When ordered Sn0.75Ge0.25O2 [Cmmm] (-3% strain along the [001] axis, no transverse cell relaxation) is calculated with PET-MAD-S 1.6 (machine-learned potential), the total energy per atom referenced to zero strain is 15.77 meV/atom and the uniaxial stress σ (positive in tension) is -15.21 GPa.
We ran DFT-PBE on In5PAs2Sb2 [Imm2] and found that its D_calc is 5.260 g cm⁻³, its mean nearest-neighbour (NN) spacing is 2.679 Å, its lattice parameter a is 4.472 Å, its cell parameter along the b axis is 22.41 Å, its c-axis length is 6.289 Å and its mean distance between the indium site and the 4 closest atoms is 2.739 Å.
We ran hybrid DFT (HSE06) on NaLiY2S4 [P-1] (ordered variant in P-1) and found that its calculated VBM–CBM gap is 2.90 eV.
When PtPd2NiSi4 [Pm] (uniaxial [010] strain of +0.75%) is calculated with DFT-PBE, the longest Si–neighbour distance in the first coordination sphere is 2.908 Å and the average strain perpendicular to the loading direction is -0.306 %.
We ran optB88-vdW on Ga4PAs2Sb [P3m1] and found that its heat of formation is -0.27 eV atom⁻¹.
When PbZrO3 [Amm2] (ε_biax = -1.5% in the (100) plane) is calculated with PET-MAD-S 1.6 (machine-learned potential), the total energy per atom referenced to zero strain is 5.602 meV/atom and the mean in-plane stress σ_∥ (positive = tensile) is -4.297 GPa.
When VReS2Te2 [P-6m2] is calculated with DFT (r2SCAN), the electronic density of states near the Fermi level (within about 0.2 eV) is 0.550 states/eV per atom.
When ZrW2TiSi4 [Pm] is calculated with DFT-PBEsol, the electronic density of states near the Fermi level (within about 0.2 eV) is 0.655 states/eV per atom.
When 2H-WSe2 (ε_biax = +1.5% in the (0001) plane) is calculated with HSE06@PBE, the calculated VBM–CBM gap is 1.25 eV. In experiments on unstrained WSe2 (layered bulk crystal, P63/mmc), the band gap is 1.32 eV (scanning tunnelling spectroscopy).
When Co2Ru3Si10 [I4/mmm] is calculated with SevenNet-l3i5 (machine-learned potential) (remark: doubtful: it relaxed to a cell whose proportions differ from the given one's by over 8%), the C11 is 137.4 GPa, the C12 is 175.9 GPa, the C13 is 173.6 GPa, the C33 is 282.8 GPa and the C44 is 95.86 GPa.
We ran AM05 on Pt4GeV [P-6m2] (ε_biax = +1.2% in the (0001) plane) and found that its calculated VBM–CBM gap is 0.00 eV.
We ran hybrid DFT (HSE06) on LiSbOSe [R3m] and found that its calculated min. direct gap is 2.561 eV.
We ran HSE06@PBE on ordered Mg0.25Zn0.75O [P3m1] (ε_biax = -1.2% in the (0001) plane) and found that its calculated VBM–CBM gap is 2.99 eV. When Mg0.25Zn0.75O (alloy, wurtzite, P63mc) is measured, the band gap is 3.8 eV (film, 300 K, optical absorption).
When ordered Ge0.25Si0.75 [P3m1] (ε_biax = +2% in the (10-10) plane) is calculated with PET-OMat-S (machine-learned potential), the softest optical mode frequency at q = 0 (negative if unstable) is 94.93 1/cm.
We ran DFT-PBE on ordered Si0.5Ge0.5 [R-3m] and found that its lattice parameter a is 3.961 Å, its c-axis length is 19.38 Å, its D_calc is 3.811 g cm⁻³ and its mean nearest-neighbour (NN) spacing is 2.392 Å.
We ran HSEsol on ordered GaTe0.5Se0.5 [R3m] (pressurized to 2 GPa) and found that its calculated min. direct gap is 0.815 eV. Experiment gives GaTe0.5Se0.5 (alloy, monoclinic, C2/m) a band gap of 1.8 eV (nanostructure, photoluminescence).
We ran MACE-MPA-0 (machine-learned potential) on Li3GaO3 [R32] (remark: without LO-TO splitting) and found that its top zone-centre optical mode is 699 1/cm.
When Tl3AsSe3 [R3m] is calculated with DFT (r2SCAN) (remark: without LO-TO splitting), the top zone-centre optical mode is 243 1/cm.
We ran MACE-MPA-0+D3(BJ) (machine-learned potential) on YAl4N5 [Immm] and found that its heat of formation is -1.29 eV atom⁻¹.
When YNbO4 [P21] ((100) plane strained biaxially by -2.4%, remaining dimensions unchanged) is calculated with HSE06@PBE, the calculated min. direct gap is 4.601 eV. Measurements on unstrained YNbO4 (C2/c) find a band gap of 4.1 eV.
When BaAg2Se2 [I4/mmm] (ε_biax = +2% in the (001) plane) is calculated with SevenNet-0 (machine-learned potential), the softest optical mode frequency at q = 0 (negative if unstable) is 39.17 1/cm.
When orthorhombic KNbO3 (initial structure: Pm) is calculated with DFT-PBE, the energy per atom referenced to the Pm-3m structure is -10.47 meV/atom.
We ran DFT (LDA) on Ga3AlAs3Sb [Pmm2] and found that its calculated min. direct gap is 0.210 eV.
We ran DFT-PBE on CoVAs2 [Pmn21] (remark: doubtful: it includes the strain energy of another functional's geometry) and found that its heat of formation is -0.30 eV atom⁻¹.
When Pt3PdGeSi3 [Pm] (pressurized to 16 GPa) is calculated with DFT-PBEsol, the lattice parameter a is 5.471 Å, the cell parameter along the b axis is 3.509 Å, the c-axis length is 5.867 Å, the D_calc is 12.51 g cm⁻³, the mean nearest-neighbour (NN) spacing is 2.402 Å and the mean distance between the palladium site and the 10 closest atoms is 2.616 Å.
When In3GaSe3S [P3m1] is calculated with r2SCAN+rVV10, the softest optical mode frequency at q = 0 (negative if unstable) is 18.69 1/cm.
When In2Ga2Se3Te [P3m1] (ε_biax = +1.5% in the (0001) plane) is calculated with hybrid DFT (HSE06) (remark: doubtful: the step to a band edge, which was taken from another method's bands, may not hold here), the calculated VBM–CBM gap is 0.42 eV.
When Ga2NP [P3m1] is calculated with PET-OMat-S (machine-learned potential), the softest optical mode frequency at q = 0 (negative if unstable) is 90.87 1/cm.
When GaAl6PAs6 [Imm2] (+3% shear deformation between [010] and [100]) is calculated with DFT-PBE (remark: doubtful), the conduction-band effective mass is 0.37 m₀.
When an ultrathin sheet of CdPbO2 is calculated with DFT-PBEsol, the lattice parameter a is 4.177 Å, the mean nearest-neighbour (NN) spacing is 2.219 Å, the thickness between the outermost atoms is 1.688 Å, the distance from lead to the closest atom in its first coordination shell is 2.354 Å and the longest Pb–neighbour distance in the first coordination sphere is 2.354 Å.
When an ultrathin sheet of BiCl3 is calculated with DFT (LDA), the calculated min. direct gap is 3.359 eV.
We ran MACE-MPA-0 (machine-learned potential) on AuNi3In2 [P-6m2] (remark: without LO-TO splitting) and found that its top zone-centre optical mode is 208 1/cm.